First-principles data

According to hybrid DFT (HSE06), Ca2ZrTiO6 [Fm-3m] has a calculated smallest direct gap of 4.064 eV.
At the hybrid DFT (HSE06) level, SrPbZrTiO6 [Pmm2] (+1.5% uniaxial strain along [001]) shows a calculated smallest direct gap of 4.332 eV.
Measurements on Hf2SSe3 (alloy, P-3m1) find a band gap of 1.35 eV (300 K, optical absorption edge). At the DFT (r2SCAN) level, Hf2SSe3 [P3m1] shows a calculated smallest direct gap of 1.488 eV.
According to HSE06@PBE, MgCd5O6 [Cm] has a calculated smallest direct gap of 1.353 eV.
According to r2SCAN+D3(BJ), ordered Mg0.5Cd0.25Zn0.25Se [Pm] (-1% uniaxial strain along [100]) has a calculated smallest direct gap of 2.250 eV.
At the revTPSS level, In4AlGaPAs5 [Cm] shows a calculated smallest direct gap of 0.278 eV.
In the lab, In0.5Al0.5N (alloy, wurtzite, P63mc) shows an optical gap of 2.56 eV (film, sputtered on sapphire, degenerate n-type 10^20-10^21 cm-3, Burstein-Moss shifted). At the DFT (PBEsol) level, ordered In0.5Al0.5N [I-42d] shows a calculated smallest direct gap of 1.367 eV.
At the HSE06+D3(BJ) level, AgO4I [I-42m] shows a calculated smallest direct gap of 2.333 eV.
Experiment gives unstrained SiC (3C, F-43m) a smallest direct gap of 6.0 eV (298 K). At the hybrid DFT (HSE06) level, 4H-carborundum (+1% uniaxial strain along [0001]) shows a calculated smallest direct gap of 4.390 eV.
At the HSE06@PBE level, Ca4PtO6 [R-3c] (on the lattice of Sr4PtO6) shows a calculated smallest direct gap of 3.893 eV.
As measured, SnO2 (P42/mnm) has a band gap of 3.6 eV (bulk). At the DFT (PBE) level, SnO2 (tin(IV) oxide) [P42/nmc] shows a calculated smallest direct gap of 1.071 eV.
At the DFT (PBEsol) level, Hf3ZrO8 [P-4m2] shows a calculated smallest direct gap of 4.193 eV.
According to DFT (PBE), Li2Cu2TiS4 [I-42m] has a calculated smallest direct gap of 1.546 eV.
At the HSEsol level, ordered AlP0.5Sb0.5 [R3m] (at 0.5 GPa) shows a calculated smallest direct gap of 1.052 eV.
According to PBE0@PBE, Li16Sb2N8O [R-3] (at 9 GPa) has a calculated smallest direct gap of 4.710 eV.
According to HSE06@PBE, GeSn2N4 [P21/m] (-1% uniaxial strain along [001]) has a calculated smallest direct gap of 1.846 eV.
According to DFT (r2SCAN), ordered Hf0.5Ti0.5O2 [P-421m] (+2.4% biaxial strain in the (001) plane) has a calculated smallest direct gap of 2.908 eV.
According to HSE06@PBE, ordered Ba0.5Sr0.5ZrO3 [P4/mmm] has a calculated smallest direct gap of 5.443 eV.
Experiment gives WMoS2Se2 (alloy, P63/mmc) an optical gap of 1.74 eV (nanostructure, UV-Vis absorbance). According to HSE06@PBE, WMoS2Se2 [P-6m2] (+0.5% uniaxial strain along [1-100]) has a calculated smallest direct gap of 1.070 eV.
According to HSE06@PBE, GeSi2N4 [R3m] has a calculated smallest direct gap of 3.795 eV.
According to DFT (PBE), ordered Sc0.5Al0.5N [P4/mmm] (at 9 GPa) has a calculated smallest direct gap of 0.646 eV.
At the DFT (PBE) level, Rb4HfSe4 [P-43m] shows a calculated smallest direct gap of 2.650 eV.
According to HSEsol, Na2Si2O5 (disodium disilicate) [P4/mmm] (+1% biaxial strain in the (100) plane, other dimensions held) has a calculated smallest direct gap of 4.207 eV.
According to rev-vdW-DF2, Ge4SSe2Te [Pm] has a calculated smallest direct gap of 0.649 eV.